Computed values

Task: estimate the PBEsol+SOC result for NiMn2Cr [Fm-3m, cubic] (remark: doubtful).
Answer: density of states N(E) averaged over approximately E_F ± 0.2 eV 1.083 states/eV per atom, maximum local spin moment 3.397 μB and maximum magnitude of the site-projected orbital moment 0.050 μB

Task: estimate the PBEsol result for ZnMnP2O7 [C2, monoclinic].
Answer: bulk modulus B_0 129 GPa

Task: estimate the PBEsol result for δ-SnAu (+3% uniaxial strain along [1-100]).
Answer: lowest ω_opt(Γ) (< 0 if imaginary) 50.89 cm^-1

Q: What does HSEsol give for MoSe3 [Imma, orthorhombic]?
A: The average volume per atom is 22 A^3/atom.

Task: estimate the BEEF-vdW result for LiSe3S5 [P1].
Answer: ΔE_f -0.1 eV atom⁻¹

Q: What does LDA give for ordered Mg0.5Hg0.5S [Pmn2_1, orthorhombic]?
A: The lowest ω_opt(Γ) (< 0 if imaginary) is 26.50 cm^-1, the direction-averaged optical dielectric constant is 7.413 and the n_avg (long-wavelength limit, mean over directions) is 2.723.

Task: estimate the PET-OMat-S (machine-learned potential) result for HfPtNiZn [F-43m] (+2% biaxial strain in the (111) plane, other dimensions held).
Answer: elastic strain energy 13.00 meV/atom and average in-plane normal stress (+ tensile, − compressive) 6.471 GPa

Task: estimate the HSE06 result for Cu2YLa [P4/mmm, tetragonal] (remark: doubtful).
Answer: average Fermi velocity 5.709 10⁵ m/s

Task: estimate the PBEsol result for Al2InBN4 [P-42m, tetragonal] (+3.6% uniaxial strain along [001]).
Answer: elastic strain energy 8.797 meV/atom and uniaxial stress σ (positive in tension) 8.081 GPa

Q: What does r2SCAN+D3(BJ) give for Ga3BP3Sb [Amm2, orthorhombic]?
A: The reciprocal of the direction-averaged inverse hole effective mass is 0.217 m_0.

Task: estimate the HSE06 result for HgZn2Te3 [I2_12_12_1, orthorhombic].
Answer: calculated energy gap 0.4 eV

Task: estimate the HSEsol result for GeSi6C [R3m, rhombohedral] (+2.4% uniaxial strain along [1-100], other dimensions held).
Answer: elastic strain energy 6.121 meV/atom and uniaxial stress σ (positive in tension) 4.528 GPa

Task: estimate the PBEsol result for TaSe4 [P4/mcc, tetragonal] (remark: doubtful).
Answer: density of states N(E) averaged over approximately E_F ± 0.2 eV 0.281 states/eV per atom

Q: What does LDA give for Ga4Ti2Y [I4/mmm, tetragonal] (remark: doubtful: it includes the strain energy of another functional's geometry)?
A: The ΔE_f is -0.6 eV atom⁻¹.

Q: What does OFR2 give for Ru3Mo [Pmm2, orthorhombic]?
A: The average volume per atom is 14 A^3/atom.

Q: What does rev-vdW-DF2 give for AuLi4NI2 [Immm, orthorhombic]?
A: The lowest ω_opt(Γ) (< 0 if imaginary) is -116.6 cm^-1.

Task: estimate the r²SCAN result for Zr2N [P-3m1, trigonal].
Answer: ΔE_f -1.3 eV atom⁻¹

Task: estimate the r2SCAN+SOC result for Ru3Ta [P6_3/mmc, hexagonal].
Answer: density of states N(E) averaged over approximately E_F ± 0.2 eV 1.155 states/eV per atom

Task: estimate the Stillinger-Weber (force field) result for ordered HgSe0.4Te0.6 [I-4m2, tetragonal].
Answer: G_VRH 15.75 GPa, VRH-averaged elastic modulus E 42.37 GPa, C11 68.39 GPa, C12 30.56 GPa, C13 37.89 GPa and C33 61.26 GPa

Task: estimate the PBEsol result for ordered IrIn0.2Al0.8 [P4/mmm, tetragonal].
Answer: ρ(300 K) 7 micro-ohm cm

Q: What does r2SCAN+D3(BJ) give for Sn2SiSe6 [R-3, rhombohedral]?
A: The ΔE_f is -0.4 eV atom⁻¹.

Q: What does LDA give for Zr4GeC2S [P-6m2, hexagonal]?
A: The ΔE_f is -1.2 eV atom⁻¹.

Q: What does PET-OMat-S+D3(BJ) (machine-learned potential) give for 2H-WSe2 [P63/mmc]?
A: The average κ_L at 300 K is 34.48 W/(m K), the 300 K lattice thermal conductivity (LTC) transverse to the c axis is 50.42 W/(m K), the κ_L,c(300 K) is 2.616 W/(m K) and the average κ_L at 300 K (isotopically pure) is 37.64 W/(m K).
Experimentally, it has a thermal conductivity of 2.2 W/(m K) (along c, 295 K, time-domain thermoreflectance), a thermal conductivity of 40 W/(m K) (in the basal plane, 295 K, time-domain thermoreflectance) and a thermal conductivity of 2 W/(m K) (along c, bulk).

Q: What does PET-OMat-S+D3(BJ) (machine-learned potential) give for Na2ThBr5Cl [Cm]?
A: The ΔE_f is -2.0 eV atom⁻¹.

Task: estimate the HSEsol result for VInCaF6 [P312, trigonal] (-1.5% uniaxial strain along [0001]).
Answer: average volume per atom 17 A^3/atom

Q: What does r²SCAN give for TlPdMg4 [I422, tetragonal]?
A: The lowest ω_opt(Γ) (< 0 if imaginary) is 70.40 cm^-1.

Q: What does LDA give for Cu4Ni [C2/m, monoclinic]?
A: The calculated energy gap is 0.0 eV.
Experiment gives Cu0.8Ni0.2 (alloy) a band gap of 0 eV (metallic, no gap).

Q: What does MACE-MPA-0 (machine-learned potential) give for CaGe [Cmcm, orthorhombic] (+3% biaxial strain in the (001) plane, other dimensions held) (remark: without LO-TO splitting)?
A: The highest optical phonon frequency at Γ is 191 cm^-1.

Q: What does AM05 give for MnNb4 [I4/m, tetragonal] (+1% biaxial strain in the (001) plane)?
A: The density of states N(E) averaged over approximately E_F ± 0.2 eV is 0.933 states/eV per atom.

Task: estimate the PBEsol+D3(BJ) result for AgBaP [P6_3/mmc, hexagonal].
Answer: average volume per atom 24 A^3/atom
Experiment gives it a volume of 25.76 Å³/atom (diffraction).

Task: estimate the r2SCAN+rVV10 result for ZrW2S5Se [Cm] (remark: without LO-TO splitting).
Answer: highest optical phonon frequency at Γ 429 cm^-1

Task: estimate the LDA result for FeIr3 [P2/m] (remark: doubtful: it includes the strain energy of another functional's geometry).
Answer: ΔE_f 0.0 eV atom⁻¹